First-principles data

formula; symmetry; system; method; remark; result; measured
Ga6PAs5; C2; -; GFN1-xTB (tight binding); -; bulk modulus 58 GPa; -
Mo4Te5S3; Cm; -; RS-DDH; -; calculated smallest direct gap 1.282 eV; -
Rh7Sn3; C2/m; -; MACE-MPA-0 (machine-learned potential); -; bulk modulus 189 GPa; -
TiMn4In; F-43m; -; PET-OMat-S (machine-learned potential); without LO-TO splitting; top zone-centre optical mode 313 cm^-1; -
Mg5Se4Te; I4/m; -; TASK; -; calculated smallest direct gap 3.852 eV; -
scheelite-type CaMoO4; -; (001) in-plane biaxial strain of -2%; DFT-PBEsol; without LO-TO splitting; top zone-centre optical mode 883 cm^-1; unstrained CaMoO4 (I41/a): highest zone-centre phonon = 877 cm⁻¹ (Raman spectroscopy)
Mg2GeO4; C2/m; -; mTASK; -; average electron effective mass 0.40 m0; -
Mo5Pt3Ni2; Cm; at 10 GPa; PET-OMat-S (machine-learned potential); -; average volume per atom 14.1 Å³ per atom; -